crystal & symmetry & case & experiment & functional & computed bandgap energy [eV] \\
\hline
TaMoSSe3 & P3m1 & - & - & HSE12s & 0.00 \\
TlAlNAs & R3m & - & - & HSE06 & 0.00 \\
černýite (Cu2CdSnS4) & - & - & band gap 1.38 eV & LAK & 0.57 \\
Sc3AgAl2 & P4/mmm & on the lattice of Sc3CuAl2 & - & PBEsol & 0.00 \\
BaPt3 & R-3m & -3% uniaxial strain along [11-20] & - & HSE06 & 0.00 \\
CaTa2O6 & P4/mmm & on the lattice of SrTa2O6 & unstrained CaTa2O6 (phase not stated): band gap 4.0 eV & DD-RSH-CAM & 4.32 \\
Ca2MgSe3 & P-3m1 & - & - & GLLB-SC & 4.24 \\
Zn6SeTe5 & Pmm2 & - & - & r2SCAN0 & 2.92 \\
WPt2Cu & P4/mmm & +0.75% biaxial strain in the (100) plane & - & rev-vdW-DF2 & 0.00 \\
Sn3Ge5 & Cm & +3% biaxial strain in the (001) plane & - & N12 & 0.00 \\
Zr2Au2GaAl & P-6m2 & - & - & HISS & 0.00 \\
BaCdBiBr & R-3m & - & - & HSE06 & 0.20 \\
HfTiTe4 & I-4m2 & - & - & HSE06 & 0.00 \\
Cd4SeTe3 & Pm & - & - & r2SCANh & 1.44 \\
CdCN2 & R-3m & - & - & HSE06 & 3.63 \\
Ir6Zn3ZrAl2 & Immm & -0.75% biaxial strain in the (100) plane & - & HSE06 & 0.00 \\